## TaH (space group Cccm)
DFT-r2SCAN results
density: 14.79 g/cm³
energy above competing phases: 7 meV/atom
cohesive energy: 5.35 eV/atom
states at Fermi level: 0.21 per eV per atom
observed: TaH (phase not stated): density 15.1 g/cm³ (298 K)

## GaS (space group Pnnm)
DFT-HSE06 results
volume: 23 Å³/atom
observed: GaS (P63/mmc): volume 21.57 Å³/atom (diffraction)

## ZrLa3Sb2 (space group P-4m2)
DFT-r2SCAN results
largest atomic moment: 0.17 μB
magnetisation: 0.05 T
size of the spin polarisation at Fermi level: 2 %
lead of parallel spins over the best other order: 11 meV per magnetic atom

## O3-NaScO2 (space group R-3m)
a calculation of effective masses (r2SCAN on HSE06's structure, without spin-orbit coupling) results
hole mass in the lightest direction: 1.28 mₑ
hole mass in the heaviest direction: 8.55 mₑ
holes' distance to the next band at their edge: 0.00 eV
electrons' least distance to the next band, among the states near their edge: 1.90 eV
holes' least distance to the next band, among the states near their edge: 0.00 eV

## Rh3Ni2LaH6 (space group P3m1)
DFT-r2SCAN results
density: 8.35 g/cm³
energy above competing phases: 68 meV/atom
cohesive energy: 3.92 eV/atom
states at Fermi level: 0.35 per eV per atom

## ZrSc2B4S (space group P-6m2)
DFT-r2SCAN results
net moment: 0.0 μB/atom

## ordered Hg0.5Cd0.5O (space group C2/m)
r2SCAN+D4 results
volume: 15 Å³/atom
observed: volume 15.04 Å³/atom (diffraction)

## AuAgCs3I5 (space group Cc), gap: HSE06, wavelength: 1550, thickness: 500
r2SCAN+rVV10 with independent particles and HSE06's gap, at 1550 nm results
refractive index at 1550 nm, if that lies below the direct gap: 2.00
birefringence at 1550 nm, if that lies below the direct gap: 0.067

## ScTlSe2 (space group P-3m1), element: Tl
r2SCAN+rVV10, harmonic results
root-mean-square displacement of Tl along one axis at 298 K by r2SCAN with dispersion forces: 0.164 Å

## SrNiIn2 (space group Cmcm)
DFT-r2SCAN results
energy of formation: -0.4 eV/atom

## AuCaSb (space group P63/mmc)
DFT-r2SCAN results
states at Fermi level: 0.035 per eV per atom

## Ba2OsH6 (space group Fm-3m)
DFT-r2SCAN results
volume: 15 Å³/atom